Computed values

Task: estimate the GFN1-xTB (tight binding) result for Si replacing B (site 2 of 2) in BN (No. 187) (1/18 substitution).
Answer: theoretical largest energy gap near the Fermi level 3.678 eV and theoretical energy gap between occupied and unoccupied states 0.000 eV
Measurements on undoped BN (P-6m2) find an optical gap of 6.04 eV (deep-UV cryogenic micro-photoluminescence of the exciton).

Task: estimate the PBE result for a neutral missing In atom (site 2 of 2) in bixbyite In2O3 (supercell of 40 atoms, under oxygen-rich conditions) (remark: doubtful).
Answer: E_f 4.64 eV

Task: estimate the r2SCAN result for the (001) face of RuCo5 (No. 10) (film thickness 6.2 Å).
Answer: electronic DOS in a window of about ±0.2 eV centered on the Fermi energy 1.034 states/eV per atom, near-EF spin polarization -50.97 % and max. atomic spin moment ms 2.032 Bohr magnetons

Q: What does PBE give for S substituting for P (next to 3 B and 1 Ga) in GaBP2 (R3m) (under +1.6% of biaxial strain in the (0001) plane ({111} on the underlying cubic axes), 1 in 14)?
A: The total magnetization of the cell is 0.926 Bohr magnetons and the max. atomic spin moment ms is 0.224 Bohr magnetons.

Q: What does r2SCAN give for ZrPtSe4 (No. 10) (remark: doubtful: it includes the strain energy of another functional's geometry)?
A: The formation energy per atom is -0.89 eV per atom.

Task: estimate the revPBE result for a (10-10) film of Ru (about 7 Å thick, with Ni for the outermost Ru).
Answer: electronic DOS in a window of about ±0.2 eV centered on the Fermi energy 1.382 states/eV per atom

Q: What does PBE give for a (10-10) film of Ti (about 14 Å thick, with Ta for the outermost Ti)?
A: The electronic DOS in a window of about ±0.2 eV centered on the Fermi energy is 1.202 states/eV per atom, the near-EF spin polarization is 7.86 % and the max. atomic spin moment ms is 0.123 Bohr magnetons.

Q: What does PBE give for Mg replacing In in InGaAlP3 (No. 156) ((0001) biaxial strain ε∥ = +1% (ordered-cell indexing), 1 of 4 sublattice sites) (remark: doubtful)?
A: The total magnetization of the cell is 0.212 Bohr magnetons and the max. atomic spin moment ms is 0.019 Bohr magnetons.